When monoclinic GaSeBr<sub>7</sub> [Pc] (-1% [100] uniaxial strain) is calculated with r2SCAN+D3(BJ), the hole mass (harmonic mean over directions) is 2.759 m_e.
When MnCoAl2 [P4/mmm] (on the lattice of MnCoZn2) is calculated with PBEsol, the orbital moment of the most magnetic element is 0.024 μB.
When tetragonal Co<sub>8</sub>Ge [I4/mmm] is calculated with PBEsol+DMFT, the largest lasting moment of a d shell in the paramagnet is 0.754 μB, the largest instantaneous moment of a d shell is 1.594 μB and the mass enhancement of the quasiparticles is 2.227.
When tetragonal TmMn<sub>2</sub>Ge<sub>2</sub> [I4/mmm] is calculated with PBEsol, the net magnetic moment is 1.08 μB per atom.
We ran r2SCAN-L on monoclinic Ge<sub>3</sub>Si<sub>4</sub>C<sub>3</sub> [Cm] ((100) in-plane biaxial strain of +1%) and found that its density of states within about 0.2 eV of the Fermi level is 0.085 states/eV per atom.
We ran TASK on WTi2Si3 [Amm2] and found that its calculated band gap is 0.00 eV.
When Pb4SnS4Te [I4mm] (+1% uniaxial strain along [100], other dimensions held) is calculated with r2SCAN (remark: doubtful), the hole mass (harmonic mean over directions) is 0.334 m_e.
We ran r2SCAN on NbPdSi [Pnma] and found that its volume is 15.1 Å³ per atom.
When tetragonal SrLa<sub>2</sub>S<sub>2</sub>F<sub>4</sub> [I4/mmm] is calculated with HSEsol, the calculated smallest direct gap is 2.566 eV.
When Y4O3 [R-3m] (at 4 GPa) is calculated with PBEsol, the volume is 15.6 Å³ per atom.
When monoclinic FeMnS<sub>3</sub> [P2<sub>1</sub>/m] is calculated with AM05, the net magnetic moment is 0.68 μB per atom.
When orthorhombic TiRuSi [Pnma] is calculated with HSE06 (remark: doubtful: the average over energy may be far from the value at the Fermi level itself, and can even change the other way), the density of states within about 0.4 eV of the Fermi level is 0.192 states/eV per atom.
When Rb2UF6 [#189] is calculated with SevenNet-0 (machine-learned potential), the volume is 17.5 Å³ per atom. As measured, Rb2UF6 (Cmcm) has a volume of 17.70 Å³/atom (diffraction).
We ran PBEsol+U on an isolated sheet of ZnCl<sub>2</sub> (-0.75% in-plane biaxial strain) (remark: without LO-TO splitting) and found that its highest zone-center phonon frequency is 284 cm⁻¹.
When UCoAl [P-62m] (+2.25% biaxial strain in the (0001) plane) is calculated with r2SCAN (remark: doubtful: a reported test of magnetic order or of stability may not show what is said of it), the net magnetic moment is 0.51 μB per atom.
When orthorhombic CuRhSnSe<sub>4</sub> [Imma] is calculated with r2SCAN, the calculated band gap is 0.43 eV.